Simulation summary

Ru3IrO8 (C2/m, monoclinic), -0.75% biaxial strain parallel to (001)
functional: DFT (PBEsol)
mean atomic volume: 10 Å3/atom

SnGeBi4Te8, nanosheet, in-plane strain: +1.2%, biaxial
functional: DFT (PBEsol)
energy relative to the unstrained structure: 1.877 meV per atom
mean normal membrane stress (tension positive): 1.143 N/m

Hf2CN (C2/m), R-3m order
functional: DFT (PBE)
unit-cell parameter a: 10.77 Å
b-axis lattice constant: 3.248 Å
length of lattice vector c: 9.199 Å
density ρ: 13.11 g/cm^3
average nearest-neighbor distance: 2.290 Å

ZnSiO3 (Cm)
functional: r2SCAN meta-GGA
remark: doubtful: it includes the strain energy of another functional's geometry
ΔEf: -2.2 eV atom⁻¹
measured: ZnSiO3 (phase not stated): formation enthalpy = -1260 kJ/mol (298 K)

KNbS3 (R3m, rhombohedral)
functional: B3PW91
calculated smallest direct gap: 2.473 eV

WMo2N3 (C2/m, monoclinic)
functional: r2SCAN meta-GGA
unit-cell parameter a: 12.46 Å
b-axis lattice constant: 2.846 Å
length of lattice vector c: 7.558 Å
density ρ: 11.51 g/cm^3
average nearest-neighbor distance: 2.168 Å
β (conventional cell): 115.9 degrees

Zn2HfSnO6 (R3, rhombohedral), +1% biaxial strain parallel to (0001)
functional: DFT (PBEsol)
remark: doubtful
out-of-plane strain ε⊥ for the (0001) orientation: -0.948 %

GaBNAs (P3m1, trigonal), under 0.5 GPa
functional: r2SCAN meta-GGA
mean density of states in a window of roughly ±0.2 eV centred on EF: 0.185 states/eV per atom

La4Y2O9 (R3, rhombohedral), +1% biaxial strain parallel to (0001)
functional: r2SCAN meta-GGA
lowest ω_opt(Γ) (< 0 if imaginary): 83.21 cm⁻¹

CaAu2Si2 (I4/mmm, tetragonal), under 6 GPa
functional: rSCAN
mean density of states in a window of roughly ±0.2 eV centred on EF: 0.240 states/eV per atom

InGaO3 (Cm, monoclinic), ε = +3% along [001], all other strain components zero
functional: PBE0@PBE
calculated smallest direct gap: 3.322 eV
measured: unstrained InGaO3 (β-Ga2O3 type, C2/m): band gap = 3.3 eV (approximate)

YHfC2 (R-3m, rhombohedral)
functional: DFT (PBEsol)
elastic Debye temperature θD: 501.1 K

zinc-blende CdSe (F-43m)
functional: DFT (PBE)
calculated band-gap energy: 0.6 eV
measured: band gap = 1.7 eV (sphalerite, 300 K, direct)

PtGe (Pnma), on the lattice of NiGe
functional: DFT (PBE)
average nearest-neighbor distance: 2.419 Å
average Pt-site bond length (10 nearest neighbors): 2.591 Å

RhCu3 (Cmme, orthorhombic), under 4 GPa
functional: DFT (PBEsol)
mean atomic volume: 12 Å3/atom

KLaTi2O6 (P4/mmm, tetragonal), -1.2% biaxial strain parallel to (001)
functional: DFT (PBEsol)
energy relative to the unstrained structure: 4.001 meV per atom
half-trace of the in-plane stress tensor (compression negative): -4.323 GPa

Pb2SnTiO6 (P4/mmm, tetragonal)
functional: DFT (PBE)
unit-cell parameter a: 5.707 Å
length of lattice vector c: 4.058 Å
density ρ: 8.506 g/cm^3
average nearest-neighbor distance: 2.164 Å

Cs2PbSnBr6 (P4/mmm), +1.2% biaxial strain in the (110) plane
functional: DFT (PBE)
calculated smallest direct gap: 1.133 eV

Pb2Zr2P3Cl3 (P-6m2, hexagonal)
functional: r²SCAN+SOC
ΔEf: -0.8 eV atom⁻¹

Fe2Sb (P4/nmm, tetragonal)
functional: DFT (PBE)
mean density of states in a window of roughly ±0.2 eV centred on EF: 0.801 states/eV per atom
spin polarisation in the vicinity of the Fermi level: -32.30 %
max. atomic spin moment ms: 2.536 Bohr magnetons

ZrNbN2 (P4/mmm, tetragonal), +1% biaxial strain parallel to (001)
functional: DFT (PBEsol)
unit-cell parameter a: 3.188 Å
length of lattice vector c: 4.442 Å
density ρ: 7.802 g/cm^3
average nearest-neighbor distance: 2.221 Å
shortest Zr nearest-neighbour distance: 2.221 Å
longest Zr bond length in the first coordination shell: 2.254 Å

Ru4GeSi3 (R3)
functional: PET-OMat-S (machine-learned potential)
elastic tensor component C44: 74.14 GPa

Co2Cu (P-3m1, trigonal)
functional: DFT (PBE)
magnetic moment: 1.1 μ_B/atom

alpha-GeTe (R3m), +1.6% biaxial strain in the (11-20) plane
functional: DFT (PBE)
conduction-band effective mass: 0.30 mₑ

GaB2As3 (Imm2, orthorhombic), +1% (001) biaxial strain, out-of-plane dimension fixed
functional: PW91
hole effective mass (harmonic mean over directions): 0.195 mₑ

GeSiO4 (P-421m, tetragonal), ε_[001] = +1.5%, uniaxial
functional: LAK
mean atomic volume: 9 Å3/atom

YScIn2N4 (R-3m, rhombohedral)
functional: r2SCAN meta-GGA
remark: doubtful
conduction-band effective mass: 0.22 mₑ

Sc2In2SeTe5, sheet
functional: PW91
remark: doubtful
conduction band minimum below the vacuum level: 5.2 eV

cubic Cs3Sb (Fm-3m, cubic)
functional: DFT (PBE)
unit-cell parameter a: 9.329 Å
density ρ: 4.258 g/cm^3
average nearest-neighbor distance: 4.039 Å
shortest Cs nearest-neighbour distance: 4.039 Å
longest Cs bond length in the first coordination shell: 4.039 Å
measured: a = 9.128 Å (powder), density = 4.4 g/cm³ (cubic)

Ge3Si (C2/m, monoclinic), ε_[001] = +1%, uniaxial
functional: HSE06 hybrid DFT
remark: doubtful: the step to a band edge, which was taken from another method's bands, may not hold here
calculated band-gap energy: 0.9 eV

IrPdGe (P4/nmm)
functional: LDA (VWN)
mean density of states in a window of roughly ±0.2 eV centred on EF: 0.671 states/eV per atom

B4N3As (P-6m2)
functional: PBE+D3(BJ)
ΔEf: 0.3 eV atom⁻¹